First-principles data

formula, symmetry, observed, functional, bulk modulus K [GPa]
orthorhombic Na1 Se5 Y4, Immm, -, r²SCAN, 70
CdSiSb2, I-42d, -, r²SCAN+rVV10, 54
γ-InSe, R3m, "bulk modulus 35 GPa (3-layer polytype, ultrasonic measurement)", r²SCAN+rVV10, 28
cubic Pt1 Ta24 W7, Fm-3m, -, r²SCAN, 229